wurtzite ZnTe; AM05; volume 28.2 Å³/atom [expt.: volume = 27.59 Å³/atom (diffraction)]
Ba2AuAs (space group R-3m); PET-MAD-S 1.6+D3(BJ) (machine-learned potential); volume 36.7 Å³/atom